crystal & symmetry & case & functional & remark & electron affinity (EA) [eV] & experiment \\
\hline
Mg2HgZnSe4 & I-42m & (100) surface, 14.8 Å film & DFT-HSE06 & - & 3.93 & - \\
ScSb5Se6Te3 & Cm & sheet, 1 layer & TM & doubtful & 3.79 & - \\
AlAs2In2Sb(1 0 0) & No. 119 & 6.5 Å thick film & HISS+SOC & - & 4.52 & - \\
CaIMgSb & No. 166 & two-dimensional structure, layer count 2 & PBEsol+D3 & - & 3.50 & - \\
AgS6Ti3(11-20) & No. 148 & 5.8 Å thick film & DFT-HSE06 & doubtful & 4.85 & - \\
SrAg2S2 & P-3m1 & (0001) surface, 6.9 Å film & DFT (LDA) & - & 4.10 & - \\
LuTlS2 & R-3m & (11-20) surface, 7.7 Å film & DFT-r2SCAN & - & 3.03 & - \\
AsGePZn(0 1 0) & No. 9 & 7.8 Å thick film & WC & - & 4.57 & - \\
Cr2Se2ClI & Pmm2 & sheet, 1 layer & MS-B86bl & doubtful & 5.59 & - \\
Au3O2Rb5(1 0 0) & No. 55 & 11.0 Å thick film & DFT-r2SCAN & - & 1.72 & - \\
Br2Li5N(0 1 0) & No. 71 & 14.9 Å thick film & DFT (LDA) & - & 2.01 & - \\
BrClPb(1 1 0) & No. 62 & 3.9 Å thick film & DFT-PBEsol & - & 3.85 & - \\
S2Se4Sn3 & - & two-dimensional structure & WC & - & 5.20 & - \\
SnO2 & Pnma & (001) surface, 5.6 Å film & MVS & - & 6.09 & SnO2 (P42/mnm): electron affinity 4.3 eV \\
In5GaAs2Sb4 & C2 & (100) surface, 20.1 Å film & DFT-r2SCAN & - & 4.43 & - \\
CsTlF2 & C2/m & (001) surface, 5.4 Å film & DFT-r2SCAN & - & 1.42 & - \\
BaCrO4 & Pnma & (100) surface, 9.0 Å film & r2SCAN+rVV10+SOC & - & 3.05 & - \\
θ-Al2O3 & C2/m & (100) surface, 5.7 Å film & DFT-r2SCAN & - & 2.13 & Al2O3 (amorphous): electron affinity 3 eV \\
BaS3V(1 1 0) & No. 20 & 22.9 Å thick film & DFT-r2SCAN & - & 3.39 & - \\
KO3Ta(11-20) & No. 148 & 8.1 Å thick film & DFT-HSE06 & - & 1.61 & - \\
HgSnTe4Tl2(1 0 0) & No. 121 & 16.8 Å thick film & r2SCAN+rVV10 & - & 4.59 & - \\
I2RbTl(11-20) & No. 160 & 9.8 Å thick film & DFT-HSE06 & - & 1.88 & - \\
ordered GaP0.2As0.8(1 0 0) & No. 119 & 7.9 Å thick film & SCAN+rVV10 & - & 4.00 & - \\
BrCrSe & No. 59 & two-dimensional structure, layer count 2 & rVV10 & - & 5.72 & - \\
InGa5Te4S2 & Cm & sheet, 3 layers & HSE06+D3(BJ) & doubtful & 3.87 & - \\
NaORb(1 0 0) & No. 129 & 8.1 Å thick film & HLE17 & - & 1.19 & - \\
Cl6Na2Zr & No. 148 & two-dimensional structure, layer count 2 & DFT (LDA) & - & 4.62 & - \\
CGe2Si2(0 1 0) & No. 8 & 3.6 Å thick film & DFT-HSE06 & - & 3.98 & - \\
In2GaAs2Sb & I-4m2 & (100) surface, 10.7 Å film & DFT-PBEsol & - & 4.19 & - \\
GeS & No. 186 & two-dimensional structure, 1 monolayer & DFT (LDA) & doubtful & 4.13 & GeS (Pnma): electron affinity 4.11 eV (photoemission ionisation energy minus band gap) \\
ordered Mg0.25Zn0.75Se0.25Te0.75(0 1 0) & No. 8 & 6.4 Å thick film & DFT-PBEsol & - & 3.44 & - \\
ordered PbSe0.5Te0.5(1 0 0) & No. 31 & 4.5 Å thick film & DFT-HSE06 & - & 3.29 & - \\